zavaritskite (BiOF) by r2SCAN+D4 => volume 14 Å³/atom; vs measured: volume = 14.66 Å³/atom (diffraction)
ordered Mg0.75Zn0.25O (I4/mmm, No. 139), (112) surface plane by the study of adsorption in HSE06+D4 (starting from r2SCAN's structures) => hydrogen adsorption energy E_ads at the HSE06-D4 level -0.10 eV
Nb3 Sc2 Si4 (Pnma, No. 62) by r²SCAN => mean E_vac for a set of vacancies 2.82 eV
Sc2Pd6B (R-3m), (10-11) surface by r²SCAN => WF 4.8 eV